{"formula": "Al4C2SSe", "sg": "I-4", "xc": "PET-OMAD-S (machine-learned potential)", "softest optical mode frequency at q = 0 (negative if unstable) [cm⁻¹]": 157.2}
{"formula": "ZrIr7", "sg": "Fm-3m", "xc": "r2SCAN meta-GGA", "electronic density of states near the Fermi level (within about 0.2 eV) [states/eV per atom]": 0.689}
{"formula": "MgY2ScO", "sg": "P4/mmm", "xc": "r2SCAN meta-GGA", "softest optical mode frequency at q = 0 (negative if unstable) [cm⁻¹]": 116.6}
{"formula": "SrAlInSnO6", "sg": "R3", "xc": "DFT (PBEsol)", "volume [Å3/atom]": 14.4}
{"formula": "BaS3", "sg": "P-421m", "case": "(001) in-plane biaxial strain of +1%", "experiment": "unstrained BaS3 (P21212): volume 24.16 Å³/atom (diffraction)", "xc": "HSE06 hybrid DFT", "volume [Å3/atom]": 25.4}
{"formula": "InAl2BSb4", "sg": "Amm2", "xc": "r2SCAN meta-GGA", "volume [Å3/atom]": 27.9}
{"formula": "Al4BAs3Sb2", "sg": "Cm", "xc": "DFT (PBEsol)", "CBM effective mass [mₑ]": 0.28}
{"formula": "Zr2CuSn", "sg": "P4/mmm", "xc": "HSE06 hybrid DFT", "electronic density of states near the Fermi level (within about 0.2 eV) [states/eV per atom]": 0.657, "average v_F [10⁵ m/s]": 3.851, "G_VRH [GPa]": 39.73, "isotropic Young's modulus in the Voigt–Reuss–Hill (VRH) scheme [GPa]": 106.4, "elastic stiffness constant C11 [GPa]": 143.1, "elastic stiffness constant C12 [GPa]": 83.04}